PBE predicts that neutral O at an interstitial site in Ti2C (Fd-3m) (24-atom cell) has a maximum displacement of a host atom from its unrelaxed position of 0.051 Å.
MACE-MPA-0 (machine-learned potential) gives an O dopant on a Cl site in Ca3AsCl3 (Pm-3m) (1 in 12) an energy of substitution of -0.3 eV.
PBE gives the (100) surface of Al3As2Sb (I-4m2) (8.3 Å film) a theoretical electronic band gap of 0.8 eV.
r2SCAN+rVV10 gives the neutral Se vacancy (site 3 of 3) in Al4Se3S (P3m1) (32-atom cell, from the pure elements) (remark: doubtful: it includes the strain energy of another functional's geometry) a defect formation energy of 3.6 eV.
MACE-MPA-0+D3(BJ) (machine-learned potential) gives a Sb dopant on a Si site (site 1 of 2) in GeSi3O8 (Cmmm) (1 in 6) an energy of substitution of 5.4 eV.
PBE gives a (11-20)-oriented slab of MoC (about 7 Å thick, with Ge for the outermost C) a near-Fermi-level density of states (DOS, window half-width ≈ 0.2 eV) of 0.600 states/eV per atom.
PBEsol gives a neutral Zr-on-Ti antisite defect in TiZrPb2O6 (Imm2) (40-atom cell, from the pure elements) (remark: doubtful: it includes the strain energy of another functional's geometry) a defect formation energy of -1.1 eV.
PBE gives a neutral Si vacancy in α-quartz SiO2 (P3121) (27-atom cell, Si-rich) a defect formation energy of 15.9 eV.
PBEsol predicts that the (0 1 0) facet of Zn3CdO4 (Cm) (8.3 Å film) has an average distance from each atom to its closest neighbor of 1.953 Å, a vertical distance between the film's topmost and bottommost nuclei of 7.024 Å and a shortest interatomic contact of 1.863 Å.
PET-OMAD-S (machine-learned potential) gives α-Sn (Fd-3m) a G_VRH of 18.45 GPa, a polycrystalline Young's modulus (Hill) of 48.25 GPa, a c11 of 57.76 GPa, a c12 of 33.81 GPa and a c44 of 24.65 GPa. In experiments on Sn (Fd-3m), the C11 is 69 GPa (cubic, single crystal), the C12 is 29 GPa (diamond) and the C44 is 36.2 GPa (inelastic neutron scattering). In experiments on Sn (I41/amd), the shear modulus is 20.8 GPa. In experiments on Sn (tetragonal (white tin), I41/amd), the Young's modulus is 53 GPa.
LDA gives the (0 0 1) facet of MnP-type CrP (Pnma) (11.8 Å film) (remark: doubtful) a workfunction of 5.0 eV.
PET-OMat-S+D3(BJ) (machine-learned potential) gives BiSbSeTe2 (R3m) a V/N of 31 A^3/atom.